Compound	Symmetry	Case	lab value	Theory	Calculated energy gap [eV]
ZnSnO2	Imma	-	-	PBE+D3(BJ)	1.30
orthorhombic Zr2SrBaO6	Amm2, no. 38	-0.75% uniaxial strain parallel to [010]	-	PBE0@PBE	5.82
tetragonal Cd3Mg3As4	P-42m, no. 111	-	-	PBE0	1.16
rhombohedral Al2CS	R3m, no. 160	+0.5% uniaxial strain parallel to [1-100]	-	PBE+D4	0.91
ScBi2GaO6	R3	-	-	revPBE	3.10
WMoS2Se2	P-6m2	-1% biaxial strain in the (0001) plane	WMoS2Se2 (alloy, P63/mmc): optical gap 1.74 eV (nanostructure, UV-Vis absorbance)	HSE06@PBE	1.28
Cd4SSe2Te	P3m1	+0.5% biaxial strain in the (0001) plane	-	HSE06	0.66
monoclinic Al4P2AsSb	Cm, no. 8	-	-	HSEsol	1.38
tetragonal TiZrBa2O6	P4/mmm, no. 123	-	TiZrBa2O6 (alloy, Pm-3m): band gap 3.3 eV (diffuse reflectance)	r²SCAN	2.23
orthorhombic Al2InP2As	Imm2, no. 44	-	-	HSE06@PBE	1.87
hexagonal Y2STe2	P-6m2, no. 187	-	-	PBE	0.77
monoclinic TiSiN2O	Cc, no. 9	-	-	HSE06	3.77